First-principles data

Q: What does MACE-MPA-0 (a learned potential that was trained on PBE), at its own relaxed structure and not DFT's give for InBr [Cmcm]?
A: The volume per atom is 35 Å³/atom.
In the lab, it shows a volume of 32.67 Å³/atom (diffraction).

Task: estimate the rVV10 result for CuAlTe2 [I-42d].
Answer: volume per atom 29 Å³/atom

Task: estimate the optB88-vdW result for antifluorite dilithium telluride.
Answer: lattice constant a 6.506 angstrom
Measurements on it find a = 6.517 Å.

Q: What does DFT (PBE) give for alpha-calcium difluoride?
A: The ε_inf is 2.26.
Experimentally, it has an electronic permittivity of 2.02 (295 K, infrared reflectivity).

Task: estimate the MS2 result for fluorite-type LaH2 [Fm-3m].
Answer: volume per atom 15 Å³/atom
In experiments on it, the volume is 15.09 Å³/atom (diffraction).

Task: estimate the DFT-LDA result for zircon-type yttrium vanadate.
Answer: lattice constant a 7.036 angstrom and lattice parameter c 6.186 angstrom
When it is measured, a = 7.13 Å (ZrSiO4 type).

Task: estimate the AM05 result for CdCs2Ge3S8 [P212121].
Answer: volume per atom 31 Å³/atom
In the lab, it shows a volume of 28.32 Å³/atom (293 K, diffraction).

Task: estimate the GLLB-SC result for Ba3GeS5 [Pnma] (on the r2SCAN+rVV10 structure).
Answer: computed E_gap 3.9 eV
Experiment gives it a band gap of 3.0 eV (orthorhombic, single crystal).

Task: estimate the HSE06+D3 result for scheelite calcium wolframate.
Answer: maximum Gamma-point phonon wavenumber with the LO-TO correction 957 1/cm

Q: What does vdW-DF3-opt2 give for NaGe3P3 [Pmc21]?
A: The ΔHf is -0.2 eV/atom.

Task: estimate the r2SCAN0 result for powellite (calcium molybdenum oxide) (remark: of the electrons alone, at long wavelengths).
Answer: refractive index n 1.85 and refractive index anisotropy (Δn) 0.000617
Measurements on CaMoO4 (I41/a) find a refractive index of 1.97 and a size of the birefringence of 0.011 (powellite, at 589 nm).

Task: estimate the DFT-LDA result for antifluorite dimagnesium stannide [Fm-3m].
Answer: volume per atom 25 Å³/atom
In the lab, Mg2Sn (Fm-3m) shows a volume of 25.73 Å³/atom (diffraction).